How well do first-principles methods describe KH2PO3S (Cm)?

Volume. In the lab it is 14.40 Å³/atom (293 K, diffraction). Calculations give 14.78 Å³/atom with hybrid DFT (HSE06), 14.14 Å³/atom with DFT (PBEsol), 14.41 Å³/atom with WC, 13.93 Å³/atom with optB88-vdW, 14.33 Å³/atom with PET-MAD-S 1.6 (machine-learned potential), 13.21 Å³/atom with DFT (LDA), 14.25 Å³/atom with r2SCAN0, 14.12 Å³/atom with PET-OMat-S+D3(BJ) (machine-learned potential), 15.21 Å³/atom with DFT (PBE), 15.12 Å³/atom with PET-OMat-S (machine-learned potential), 14.34 Å³/atom with DFT (r2SCAN), 15.19 Å³/atom with MACE-MPA-0 (machine-learned potential), 13.87 Å³/atom with HSE06+D3 and 14.06 Å³/atom with LAK.